Computed values

BeLa$_3$CrS$_7$ [P6$_3$], neutral lanthanum-site vacancy, 24 atoms per supercell by hybrid DFT (HSE06) (remark: not the ground state; doubtful: the moment doesn't fit the electron count, so bands are partly filled on this k-mesh) => calculated largest gap near E$_F$ 1.292 eV, calculated energy gap between occupied and unoccupied states 0.000 eV, total magnetization of the cell 6.25 Bohr magnetons, largest atomic spin magnetic moment 3.025 Bohr magnetons
SrZn$_2$O$_3$ [Immm], gallium-on-zinc substitution, 1/18 substitution by MS-B86bl => calculated largest gap near E$_F$ 1.451 eV, calculated energy gap between occupied and unoccupied states 0.000 eV
ZnIn2TiO6 [R3], neutral O vacancy (3-fold site), 40-atom cell by r2SCAN+D3(BJ)-ATM => calculated largest gap near E$_F$ 1.823 eV, calculated energy gap between occupied and unoccupied states 1.823 eV
Zr$_3$Pt$_4$Sb$_4$ [I$\bar{4}$2m], neutral zirconium-site vacancy (site 2 of 2), 33 atoms per supercell by hybrid DFT (HSE06) => calculated largest gap near E$_F$ 0.815 eV, calculated energy gap between occupied and unoccupied states 0.000 eV
Sr$_3$GeO [Pnma], silicon-on-germanium substitution, 1/8 substitution by DFT (r2SCAN) => calculated largest gap near E$_F$ 0.646 eV, calculated energy gap between occupied and unoccupied states 0.646 eV
MgCd$_5$Te$_6$ [R3], neutral cadmium-site vacancy (site 3 of 3), 24 atoms per supercell by DFT (LDA) (remark: doubtful: the moment doesn't fit the electron count, so bands are partly filled on this k-mesh) => calculated largest gap near E$_F$ 0.738 eV, calculated energy gap between occupied and unoccupied states 0.000 eV
Cs$_5$F$_4$Cl [C2/m], neutral interstitial hydrogen, 30 atoms per supercell by TM (remark: doubtful: the moment doesn't fit the electron count, so bands are partly filled on this k-mesh) => calculated largest gap near E$_F$ 4.738 eV, calculated energy gap between occupied and unoccupied states 0.000 eV
beta-PtO$_2$ [Pnnm], aluminum-on-platinum substitution, 1/8 substitution by hybrid DFT (HSE06) => calculated largest gap near E$_F$ 1.637 eV, calculated energy gap between occupied and unoccupied states 0.000 eV; vs lab value: PtO2 (P-3m1): band gap 1.3 eV (film, optical)
Be$_5$Zn$_5$S$_8$Te$_2$ [Cm] by DFT (r2SCAN) => calculated largest gap near E$_F$ 1.537 eV, calculated energy gap between occupied and unoccupied states 1.537 eV
delafossite CuAlO$_2$ [R$\bar{3}$m], scandium-on-copper substitution, 1/16 substitution by DFT (r2SCAN) => calculated largest gap near E$_F$ 1.615 eV, calculated energy gap between occupied and unoccupied states 0.100 eV
KSr2InBr6 [R3] by DFT (r2SCAN) => calculated largest gap near E$_F$ 3.916 eV, calculated energy gap between occupied and unoccupied states 3.916 eV
GaAlAs$_2$ [P3m1], zinc-on-aluminum substitution (site 3 of 3), 1/9 substitution by DFT-PBEsol => calculated largest gap near E$_F$ 0.722 eV, calculated energy gap between occupied and unoccupied states 0.000 eV
SrAl4O7 [C2/c], Hg substituting for Al (site 1 of 2), 1 in 16 by HISS => calculated largest gap near E$_F$ 4.104 eV, calculated energy gap between occupied and unoccupied states 2.001 eV, total magnetization of the cell 1 Bohr magnetons, largest atomic spin magnetic moment 0.261 Bohr magnetons; vs lab value: SrAl4O7 (C2/c): optical gap 5.11 eV (powder, doped with 15% Dy3+, combustion synthesis, UV absorption)
KNa$_2$Cu$_3$P$_2$ [R$\bar{3}$m], silver-on-copper substitution, 1/12 substitution by vdW-DF-cx => calculated largest gap near E$_F$ 0.608 eV, calculated energy gap between occupied and unoccupied states 0.608 eV
Ca$_2$H$_3$Br [P$\bar{3}$m1], neutral interstitial calcium, 54 atoms per supercell by DD-r2SCANH => calculated largest gap near E$_F$ 2.234 eV, calculated energy gap between occupied and unoccupied states 1.634 eV, total magnetization of the cell 2 Bohr magnetons, largest atomic spin magnetic moment 0.299 Bohr magnetons
wurtzite-derived ZnSiN$_2$, ruthenium-on-zinc substitution, 12.5% Ru-doped by DFT (r2SCAN) => calculated largest gap near E$_F$ 0.980 eV, calculated energy gap between occupied and unoccupied states 0.980 eV
YScO$_4$ [Cm], lutetium-on-yttrium substitution, 1/4 substitution by DFT-PBEsol => calculated largest gap near E$_F$ 3.548 eV, calculated energy gap between occupied and unoccupied states 3.548 eV
H$_2$MnP$_2$O$_7$ [C2/c], germanium-on-phosphorus substitution, 1/8 substitution by hybrid DFT (HSE06) => calculated largest gap near E$_F$ 2.100 eV, calculated energy gap between occupied and unoccupied states 1.275 eV, total magnetization of the cell 19 Bohr magnetons, largest atomic spin magnetic moment 4.376 Bohr magnetons
AgRhF4 [Cmmm], Pd substituting for Rh, 25% Pd by DFT (r2SCAN) => calculated largest gap near E$_F$ 0.286 eV, calculated energy gap between occupied and unoccupied states 0.000 eV
Ga$_2$Te$_5$ [I4/m] by revPBE0 => calculated largest gap near E$_F$ 2.303 eV, calculated energy gap between occupied and unoccupied states 2.303 eV; vs lab value: Ga2Te5 (I4/m): smallest direct gap 1.36 eV (film, optical absorption corrected for scattering)
delafossite AgInO2 [R-3m], Sc substituting for In, 1 in 7 by MS-B86bl => calculated largest gap near E$_F$ 0.748 eV, calculated energy gap between occupied and unoccupied states 0.748 eV; vs lab value: undoped AgInO2 (3-layer polytype, R-3m): band gap 2.05 eV (powder, diffuse reflectance)
Ca$_2$BiTaO$_6$ [R$\bar{3}$], neutral oxygen-site vacancy, 30 atoms per supercell by optB88-vdW (remark: doubtful: the cells may differ in a second way, such as a distortion that only some of them made, so their differences needn't come from the stated change) => calculated largest gap near E$_F$ 1.476 eV, calculated energy gap between occupied and unoccupied states 1.142 eV
Y$_6$NiI$_{10}$ [P$\bar{1}$], hafnium-on-yttrium substitution (site 1 of 3), 1/12 substitution by hybrid DFT (HSE06) => calculated largest gap near E$_F$ 0.830 eV, calculated energy gap between occupied and unoccupied states 0.000 eV
MgCdSSe [Cm] by hybrid DFT (HSE06) => calculated largest gap near E$_F$ 2.593 eV, calculated energy gap between occupied and unoccupied states 2.593 eV
Sr2CuSi2O7 [P-421m], La substituting for Sr, 1 in 8 by hybrid DFT (HSE06) (remark: doubtful) => calculated largest gap near E$_F$ 2.314 eV
VB$_2$F$_8$ [C2/m], neutral interstitial copper, 33 atoms per supercell by LDA+U (remark: doubtful) => calculated largest gap near E$_F$ 1.131 eV
YVO4 [I41/amd], Ta substituting for V, 25% Ta by DFT-PBEsol => calculated largest gap near E$_F$ 3.136 eV, calculated energy gap between occupied and unoccupied states 3.136 eV; vs lab value: undoped YVO4 (I41/amd): band gap 3.5 eV (host of activated phosphor)
LaBi$_2$AlO$_6$ [R3] by MGGAC => calculated largest gap near E$_F$ 3.335 eV, calculated energy gap between occupied and unoccupied states 3.335 eV
chalcopyrite CuInTe$_2$ by DD-r2SCANH => calculated largest gap near E$_F$ 0.891 eV, calculated energy gap between occupied and unoccupied states 0.891 eV; vs lab value: band gap 0.95 eV (chalcopyrite, 298 K)
delafossite ScCuO$_2$ [R$\bar{3}$m], gold-on-copper substitution, 6.25% Au-doped by B1WC => calculated largest gap near E$_F$ 3.586 eV, calculated energy gap between occupied and unoccupied states 3.586 eV; vs lab value: undoped ScCuO2 (3-layer polytype, R-3m): optical gap 3.88 eV (powder, UV-vis absorption spectra)
PbN2S2 [P212121, orthorhombic], substitutional chlorine impurity at the sulfur site (1-fold site), 1 of 16 replaced by hybrid DFT (HSE06) => calculated largest gap near E$_F$ 1.483 eV, calculated energy gap between occupied and unoccupied states 0.000 eV
SnSi2N4 [Pm], Ga substituting for Si (site 3 of 4), 1 in 8 by MS2 => calculated largest gap near E$_F$ 1.953 eV, calculated energy gap between occupied and unoccupied states 0.000 eV